Simulation summary

ZrTaSn2Se8 (P2/m) by HSE06+D3(BJ) → theoretical energy band gap 0.00 eV
monoclinic InAl2Ga2N3As2 (No. 8) by hybrid DFT (HSE06) → theoretical energy band gap 0.00 eV
WAu3 (Pmmn), +1.5% uniaxial strain along [010] by HSE12 → theoretical energy band gap 0.00 eV
trigonal HfZr2Se6 (No. 163), (0001) biaxial strain, ε = +1% by r2SCAN+D3(BJ) → theoretical energy band gap 0.69 eV
Ti2BiAs (R-3m), on the lattice of Zr2BiAs by DFT (r2SCAN) → theoretical energy band gap 0.00 eV
tetragonal SrMnSn (No. 129) by hybrid DFT (HSE06) → theoretical energy band gap 0.24 eV
monoclinic Ca4Al2Ge2AsP (No. 6) by hybrid DFT (HSE06) → theoretical energy band gap 0.46 eV
tetragonal TaPt2Al5 (No. 139) by hybrid DFT (HSE06) → theoretical energy band gap 0.00 eV
trigonal SrRu2O6 (No. 162), +1.5% (11-20) biaxial strain, out-of-plane dimension fixed by DFT (PBEsol) → theoretical energy band gap 0.00 eV; vs measured: unstrained SrRu2O6 (P-31m): band gap 0.4 eV (single crystal, 10 K, Ru L3 RIXS)
La2Y3ScS9 (P3m1) by hybrid DFT (HSE06) → theoretical energy band gap 2.38 eV
rhombohedral BaAl2ZrO6 (No. 155) by B3PW91 → theoretical energy band gap 4.91 eV
cubic Mn6RuPd (No. 200) by DFT (PBEsol) (remark: not the ground state) → theoretical energy band gap 0.00 eV
monoclinic In3Ga2PAs4 (No. 8) by B1WC → theoretical energy band gap 0.72 eV
tetragonal Cd4Sb2S (No. 139) by HSEsol+SOC → theoretical energy band gap 0.00 eV
trigonal Sn4ZrS10 (No. 164) by hybrid DFT (HSE06) → theoretical energy band gap 1.82 eV
trigonal InAl5As3P3 (No. 156), uniaxial [11-20] strain of -2.25% by hybrid DFT (HSE06) → theoretical energy band gap 1.03 eV